Simulation summary

| Formula | Space group | System | Method | Result | experiment |
|---|---|---|---|---|---|
| KCuCO3 | Cmce | - | DFT-r2SCAN | volumetric mass density 3.29 g/cm^3; energy relative to competing phases 12 meV/atom; cohesive energy per atom 4.95 eV per atom | - |
| BPtRe5 | Cmcm | (0 1 3) facet | DFT-r2SCAN | E_surf 3.03 J m-2 | - |
| Hf3H2S2 | I41/acd | - | DFT-r2SCAN | volume per atom 13.5 Å³/atom | - |
| Hf8In4N5 | P-6m2 | - | DFT-r2SCAN | net spin moment 0.00 μ_B/atom | - |
| AgCu2O4 | P2_1/c | (1 0 -1) facet | DFT-r2SCAN | vacuum work function 6.11 eV | - |
| Cd3Cs2S4 | Ccce | - | DFT-r2SCAN | high-frequency dielectric constant ε_∞ (r2SCAN) 4.40 | - |
| Al2WO6 | Pbcn | - | DD-r2SCANH with spin-orbit coupling | calculated bandgap 4.77 eV | - |
| AgCaPd6 | P6_3/mmc | - | DFT-r2SCAN | volumetric mass density 10.11 g/cm^3; energy relative to competing phases 32 meV/atom; cohesive energy per atom 3.97 eV per atom; density of states at the Fermi level 0.97 per eV per atom | - |
| Mn2O6SbSc | C2/c | - | r2SCAN+U | volumetric mass density 4.99 g/cm^3; energy relative to competing phases -26 meV/atom | - |
| Cu2O4ScY | R-3m | - | DFT-r2SCAN | VB1–VB2 splitting at the VBM 0.03 eV | - |
| GdHfO6Ta | P2_1/c | - | DFT-r2SCAN | bulk elastic modulus 153 GPa | - |
| ordered Mg0.8Cd0.2Te | I-4 | (1 3 0) facet | r2SCAN+rVV10 | E_surf 0.53 J m-2 | - |
| Hf3Co2CuInSb2 | P3m1 | - | DFT-r2SCAN | calculated smallest valence-to-conduction band separation at the same k-point 1.01 eV | - |
| BFePt | Cmcm | - | DFT-r2SCAN | E_form -0.21 eV per atom | - |
| LaIr2 | Fd-3m | - | revTPSS | net spin moment 0.00 μ_B/atom | - |
| B2Co7Sc3 | R-3m | - | DFT-r2SCAN | max. atomic moment 1.79 μB; spontaneous magnetization 0.00 T; absolute spin polarisation at the Fermi level 0.00 %; energy advantage of parallel spin alignment over the best alternative arrangement -25 meV per magnetic atom | - |
| O6Si2Ti | Cc | - | DFT-r2SCAN | bulk elastic modulus 12 GPa | - |
| CaGe2O12SnTi4 | Pmmn | - | DFT-r2SCAN | volumetric mass density 4.23 g/cm^3; cohesive energy per atom 5.96 eV per atom | - |
| GaSc2Tc3 | P6_3/mmc | - | DFT-PBEsol | net spin moment 0.00 μ_B/atom | - |
| AgBiI4 | P2/c | - | DFT-HSE06 | calculated smallest valence-to-conduction band separation at the same k-point 2.90 eV | AgBiI4 (alloy, Fd-3m): smallest direct gap = 1.8 eV (film, UV-vis absorption) |
| thallium(I) sulfide | P-3m1 | - | r2SCAN+rVV10 | net spin moment 0.00 μ_B/atom | - |
| Bi2Cu4O5 | C2 | - | DFT-r2SCAN | bulk elastic modulus 46 GPa | - |
| Sn3GeW4O16 | R3 | - | r2SCANh | net spin moment 0.00 μ_B/atom | - |
| HgZn2Si8P2 | P-3m1 | - | r2SCAN+rVV10 | bulk elastic modulus 71 GPa | - |
| Nb9O32Ru7 | Fmm2 | - | DFT-r2SCAN | volumetric mass density 6.32 g/cm^3; energy relative to competing phases 31 meV/atom; cohesive energy per atom 6.24 eV per atom; density of states at the Fermi level 0.15 per eV per atom | - |
| LaNbO6Ti | P2_12_12_1 | - | DFT-HSE06 | calculated bandgap 4.52 eV | - |
| 2H-CuAlO2 | P63/mmc | - | DFT-HSE06 | calculated smallest valence-to-conduction band separation at the same k-point 3.94 eV; volumetric mass density 5.11 g/cm^3; energy relative to competing phases -35 meV/atom | CuAlO2 (rhombohedral, R-3m): density = 5.104 g/cm³ (X-ray) |
| HgMg24O32Zn7 | P4/mmm | - | the study of doping limits (r2SCAN, against HSE06's band edges) | E_C − E_F at the n-type doping limit 2.52 eV | - |
| SrCa2F6 | P-6 | - | r2SCAN+rVV10 | volume per atom 12.7 Å³/atom | - |
| Ti8CN2 | C2/m | (001) surface | DFT-r2SCAN | vacuum work function 4.22 eV | - |
| ordered CuGa0.75Al0.25Te2 | P-4 | (1 1 0) facet | r2SCAN+rVV10 | E_surf 0.51 J m-2 | - |
| Rh5Cd2SiB2 | Pmmm | - | DFT-r2SCAN | net spin moment 0.00 μ_B/atom | - |